First-principles data

Ni3Si [Fm-3m] by r2SCAN → ρ_calc 8.078 g/cm3, average nearest-neighbor distance ⟨dNN⟩ 2.389 Å, a-axis lattice constant 5.516 Å, mean Ni-site bond distance (CN = 8) 2.389 Å [experiment: Ni3Si (Pm-3m): density = 7.91 g/cm³ (X-ray)]
hexagonal SnSe₂ [#194] by r2SCAN+D3(BJ) → ρ_calc 6.151 g/cm3, average nearest-neighbor distance ⟨dNN⟩ 2.779 Å, a-axis lattice constant 3.796 Å, unit-cell parameter c 11.97 Å, minimum pair distance r_min around Sn sites 2.779 Å [experiment: SnSe2 (trigonal, P-3m1): density = 6.01 g/cm³]
cubic NiCdRbCsF₆ [#216], AFM stacking of FM (111) layers by r2SCAN → ρ_calc 5.347 g/cm3, average nearest-neighbor distance ⟨dNN⟩ 2.251 Å
rhombohedral Mn₂Ag₂NiO₆ [#148] by HSE06 (remark: not the ground state) → ρ_calc 6.297 g/cm3, average nearest-neighbor distance ⟨dNN⟩ 2.029 Å, a-axis lattice constant 5.006 Å, unit-cell parameter c 17.51 Å, mean Ni-site bond distance (CN = 6) 2.054 Å
AuAgNi2In [R3m] by r2SCAN → ρ_calc 11.36 g/cm3, average nearest-neighbor distance ⟨dNN⟩ 2.638 Å, a-axis lattice constant 2.916 Å, unit-cell parameter c 31.99 Å, mean Ni-site bond distance (CN = 12) 2.780 Å
tetragonal Hf₂ScRbO₆ [#123] by PBEsol → ρ_calc 6.597 g/cm3, average nearest-neighbor distance ⟨dNN⟩ 2.112 Å, a-axis lattice constant 6.019 Å, unit-cell parameter c 4.054 Å, mean Sc-site bond distance (CN = 4) 2.000 Å
monoclinic MoPbBa₂O₆ [#12] by HSE06 → ρ_calc 7.009 g/cm3, average nearest-neighbor distance ⟨dNN⟩ 2.123 Å, a-axis lattice constant 10.41 Å, lattice constant b 6.023 Å, unit-cell parameter c 6.175 Å, lattice angle β of the conventional cell 124.5 deg
tetragonal NdOI [#129] by rVV10 → ρ_calc 6.247 g/cm3, average nearest-neighbor distance ⟨dNN⟩ 2.720 Å, a-axis lattice constant 4.103 Å, unit-cell parameter c 9.070 Å, mean Nd-site bond distance (CN = 4) 2.355 Å [experiment: a = 4.051, c = 9.172 Å]
triclinic C₆H₁₇BiN₂O₅ [#2] by HSE06+D3 → ρ_calc 2.467 g/cm3, average nearest-neighbor distance ⟨dNN⟩ 1.137 Å, a-axis lattice constant 7.049 Å, lattice constant b 9.086 Å, unit-cell parameter c 9.321 Å, mean Bi-site bond distance (CN = 4) 1.987 Å
cubic PdMnFe₂ [#225] by PBEsol → ρ_calc 9.160 g/cm3
monoclinic CaSb₄ [#14] by r2SCAN → ρ_calc 4.782 g/cm3, average nearest-neighbor distance ⟨dNN⟩ 2.892 Å, a-axis lattice constant 6.163 Å, lattice constant b 6.328 Å, unit-cell parameter c 9.487 Å, lattice angle β of the conventional cell 98.32 deg
orthorhombic GaAu₂BSe₄ [#40] by PBEsol → ρ_calc 7.550 g/cm3, average nearest-neighbor distance ⟨dNN⟩ 2.237 Å, a-axis lattice constant 8.056 Å, lattice constant b 8.042 Å, unit-cell parameter c 10.73 Å, mean Au-site bond distance (CN = 4) 2.569 Å
rhombohedral Pb₂Si₅C₅Sn₂ [#160] by r2SCAN → ρ_calc 5.911 g/cm3, average nearest-neighbor distance ⟨dNN⟩ 2.049 Å, a-axis lattice constant 3.253 Å, unit-cell parameter c 78.40 Å, mean Pb-site bond distance (CN = 4) 3.141 Å
monoclinic Al₂Rb₂As₂O [#12] by HSE06 → ρ_calc 3.796 g/cm3, average nearest-neighbor distance ⟨dNN⟩ 2.396 Å, a-axis lattice constant 11.72 Å, lattice constant b 4.045 Å, unit-cell parameter c 8.298 Å, lattice angle β of the conventional cell 119.6 deg
trigonal Hf₉Mg₂CaO₃ [#164] by r2SCAN → ρ_calc 10.64 g/cm3, average nearest-neighbor distance ⟨dNN⟩ 2.427 Å, a-axis lattice constant 6.346 Å, unit-cell parameter c 7.796 Å, mean O-site bond distance (CN = 6) 2.246 Å
tetragonal PbCuAu₂Se₄ [#121] by PBEsol → ρ_calc 8.039 g/cm3, average nearest-neighbor distance ⟨dNN⟩ 2.456 Å, a-axis lattice constant 5.890 Å, unit-cell parameter c 11.68 Å, mean Se-site bond distance (CN = 4) 2.552 Å
monoclinic CdAu₄Hf [#12] by PBEsol → ρ_calc 16.55 g/cm3, average nearest-neighbor distance ⟨dNN⟩ 2.854 Å, a-axis lattice constant 9.322 Å, lattice constant b 3.546 Å, unit-cell parameter c 7.020 Å, lattice angle β of the conventional cell 111.2 deg
tetragonal VAu₃O₄ [#121] by r2SCAN → ρ_calc 9.485 g/cm3, average nearest-neighbor distance ⟨dNN⟩ 1.959 Å, a-axis lattice constant 4.898 Å, unit-cell parameter c 10.30 Å, mean Au-site bond distance (CN = 4) 2.333 Å
triclinic PtHf₃Se₈ [#1], P1 ordering by rev-vdW-DF2 → ρ_calc 7.825 g/cm3, average nearest-neighbor distance ⟨dNN⟩ 2.604 Å, a-axis lattice constant 7.201 Å, lattice constant b 7.356 Å, unit-cell parameter c 11.51 Å
tetragonal Pt₂Co [#141], AFM stacking of FM (110) layers by r2SCAN → ρ_calc 17.51 g/cm3, average nearest-neighbor distance ⟨dNN⟩ 2.679 Å
cubic AgMo [#221] by r2SCAN → ρ_calc 10.31 g/cm3, average nearest-neighbor distance ⟨dNN⟩ 2.773 Å, a-axis lattice constant 3.202 Å, minimum pair distance r_min around Mo sites 2.773 Å
hexagonal Bi₂VZr₃Ti₃ [#189] by r2SCAN → ρ_calc 7.835 g/cm3, average nearest-neighbor distance ⟨dNN⟩ 2.776 Å, a-axis lattice constant 7.460 Å, unit-cell parameter c 3.896 Å, mean Ti-site bond distance (CN = 2) 2.564 Å
NdScAs [I4/mmm] by PBEsol → ρ_calc 6.361 g/cm3, average nearest-neighbor distance ⟨dNN⟩ 2.923 Å, a-axis lattice constant 4.170 Å, unit-cell parameter c 15.86 Å, mean As-site bond distance (CN = 9) 2.985 Å
Si5Se7 [C2/m] by PBEsol → ρ_calc 4.677 g/cm3, average nearest-neighbor distance ⟨dNN⟩ 2.488 Å, a-axis lattice constant 12.22 Å, lattice constant b 3.598 Å, unit-cell parameter c 11.53 Å, lattice angle β of the conventional cell 103.7 deg
tetragonal W₅Al₄ [#139] by r2SCAN → ρ_calc 12.22 g/cm3, average nearest-neighbor distance ⟨dNN⟩ 2.677 Å, a-axis lattice constant 9.205 Å, unit-cell parameter c 3.294 Å, mean Al-site bond distance (CN = 14) 2.917 Å
LiIrGe2O6 [R3] by r2SCAN → ρ_calc 7.611 g/cm3, average nearest-neighbor distance ⟨dNN⟩ 1.889 Å, a-axis lattice constant 5.022 Å, unit-cell parameter c 13.20 Å, mean Ge-site bond distance (CN = 6) 1.941 Å
monoclinic SrSbO₃ [#12] by r2SCAN → ρ_calc 5.965 g/cm3, average nearest-neighbor distance ⟨dNN⟩ 2.131 Å, a-axis lattice constant 10.10 Å, lattice constant b 5.848 Å, unit-cell parameter c 5.923 Å, lattice angle β of the conventional cell 125.0 deg
monoclinic AlGaInS₃ [#8] by r2SCAN+D3(BJ) → ρ_calc 3.674 g/cm3, average nearest-neighbor distance ⟨dNN⟩ 2.343 Å, a-axis lattice constant 16.13 Å, lattice constant b 3.661 Å, unit-cell parameter c 9.657 Å, lattice angle β of the conventional cell 102.7 deg
InAl3NSb3 [Pmm2] by PBEsol → ρ_calc 5.029 g/cm3, average nearest-neighbor distance ⟨dNN⟩ 2.443 Å, a-axis lattice constant 4.054 Å, lattice constant b 4.138 Å, unit-cell parameter c 11.32 Å, mean N-site bond distance (CN = 4) 2.112 Å
monoclinic ordered Al₂Te₀.₅Se₂.₅ [#5] by PBEsol → ρ_calc 4.897 g/cm3, average nearest-neighbor distance ⟨dNN⟩ 2.527 Å, a-axis lattice constant 11.28 Å, lattice constant b 6.478 Å, unit-cell parameter c 7.050 Å, lattice angle β of the conventional cell 123.9 deg
monoclinic GaSc₃O [#15] by r2SCAN → ρ_calc 4.110 g/cm3, average nearest-neighbor distance ⟨dNN⟩ 2.229 Å, a-axis lattice constant 5.883 Å, lattice constant b 10.66 Å, unit-cell parameter c 5.843 Å, lattice angle β of the conventional cell 103.3 deg
LuGe3 [Cmcm] by r2SCAN → ρ_calc 8.322 g/cm3, average nearest-neighbor distance ⟨dNN⟩ 2.599 Å, a-axis lattice constant 3.958 Å, lattice constant b 20.51 Å, unit-cell parameter c 3.862 Å, mean Lu-site bond distance (CN = 10) 2.975 Å